DFT results

r2SCAN predicts that intermetallic Sc3Cu2In in P4/mmm has a shear modulus of 41.7 GPa, an elastic modulus (E) of 108 GPa, a Poisson's ratio of 0.29, a crystallographic density Dx of 5.56 g/cm³, a bulk modulus (K) of 87.2 GPa and a universal anisotropy index A^U of 1.2.
r2SCAN gives ordered Y4Sn2.5Ge0.5 in I-4 a shear modulus of 38.8 GPa, an elastic modulus (E) of 97.1 GPa, a Poisson's ratio of 0.25, a crystallographic density Dx of 5.82 g/cm³, a bulk modulus (K) of 64.5 GPa and a universal anisotropy index A^U of 0.36.
r2SCAN gives intermetallic CaY2Zn2 in Cmcm a shear modulus of 31.0 GPa, an elastic modulus (E) of 76.1 GPa, a Poisson's ratio of 0.23, a crystallographic density Dx of 4.56 g/cm³, a bulk modulus (K) of 46.4 GPa and a universal anisotropy index A^U of 0.29.
r2SCAN predicts that Y2AuIn8 in P4/mmm has a shear modulus of 21.1 GPa, an elastic modulus (E) of 56.8 GPa, a Poisson's ratio of 0.35, a crystallographic density Dx of 7.96 g/cm³, a bulk modulus (K) of 62.1 GPa and a universal anisotropy index A^U of 0.25.
r2SCAN predicts that intermetallic ZrNiZnIn in F-43m has a shear modulus of 48.1 GPa, an elastic modulus (E) of 128 GPa, a Poisson's ratio of 0.33, a crystallographic density Dx of 8.34 g/cm³, a bulk modulus (K) of 129 GPa and a universal anisotropy index A^U of 0.98.
r2SCAN predicts that Ta3Ir5 in Cmmm has a shear modulus of 151 GPa, an elastic modulus (E) of 391 GPa, a Poisson's ratio of 0.29, a crystallographic density Dx of 20.2 g/cm³, a bulk modulus (K) of 310 GPa and a universal anisotropy index A^U of 0.36.
r2SCAN gives C15 TiFe2 a shear modulus of 90.6 GPa, an elastic modulus (E) of 225 GPa, a Poisson's ratio of 0.24, a crystallographic density Dx of 6.66 g/cm³, a bulk modulus (K) of 146 GPa and a universal anisotropy index A^U of 0.20. Measurements on TiFe2 (P63/mmc) find a bulk modulus of 193 GPa (powder, energy-dispersive XRD in diamond anvil cell).
r2SCAN gives Ni3Si in Pm-3m a shear modulus of 117 GPa, an elastic modulus (E) of 303 GPa, a Poisson's ratio of 0.29, a crystallographic density Dx of 8.15 g/cm³, a bulk modulus (K) of 241 GPa and a universal anisotropy index A^U of 0.48. In the lab, it shows a Young's modulus of 139.3 GPa and a density of 7.857 g/cm³ (X-ray).
r2SCAN gives SrMg2RhZn in P4/mmm a shear modulus of 16.8 GPa, an elastic modulus (E) of 45.7 GPa, a Poisson's ratio of 0.36, a crystallographic density Dx of 4.18 g/cm³, a bulk modulus (K) of 52.9 GPa and a universal anisotropy index A^U of 7.6.
r2SCAN predicts that intermetallic ScV3Ru4 in P4/mmm has a shear modulus of 88.4 GPa, an elastic modulus (E) of 233 GPa, a Poisson's ratio of 0.32, a crystallographic density Dx of 8.90 g/cm³, a bulk modulus (K) of 211 GPa and a universal anisotropy index A^U of 0.16.
r2SCAN gives the yttrium hafnium sulfide Y2HfS5 in Pnma a shear modulus of 49.7 GPa, an elastic modulus (E) of 126 GPa, a Poisson's ratio of 0.27, a crystallographic density Dx of 5.29 g/cm³, a bulk modulus (K) of 91.1 GPa and a universal anisotropy index A^U of 0.09.
r²SCAN+rVV10 predicts that Y6Sb5S in C2/m has a shear modulus of 44.2 GPa, an elastic modulus (E) of 109 GPa, a Poisson's ratio of 0.24, a crystallographic density Dx of 5.78 g/cm³, a bulk modulus (K) of 69.3 GPa and a universal anisotropy index A^U of 0.89.
r2SCAN gives Ta4C2N in R-3m a shear modulus of 168 GPa, an elastic modulus (E) of 423 GPa, a Poisson's ratio of 0.26, a crystallographic density Dx of 14.8 g/cm³, a bulk modulus (K) of 295 GPa and a universal anisotropy index A^U of 0.27.
r²SCAN+U+rVV10 gives vanadium(IV) fluoride in Cmmm a shear modulus of 14.7 GPa, an elastic modulus (E) of 37.6 GPa, a Poisson's ratio of 0.28, a crystallographic density Dx of 3.43 g/cm³, a bulk modulus (K) of 18.7 GPa and a universal anisotropy index A^U of 11. As measured, VF4 (hexagonal) has a density of 3150 kg/m³.
r2SCAN gives GdPdSb2 in P4/nmm a shear modulus of 30.9 GPa, an elastic modulus (E) of 81.0 GPa, a Poisson's ratio of 0.31, a crystallographic density Dx of 8.82 g/cm³, a bulk modulus (K) of 71.9 GPa and a universal anisotropy index A^U of 0.08.
r²SCAN+U+rVV10 predicts that C12H20CoN2O12 in P-1 has a shear modulus of 7.5 GPa, an elastic modulus (E) of 20.4 GPa, a Poisson's ratio of 0.36, a crystallographic density Dx of 1.82 g/cm³, a bulk modulus (K) of 19.0 GPa and a universal anisotropy index A^U of 6.2.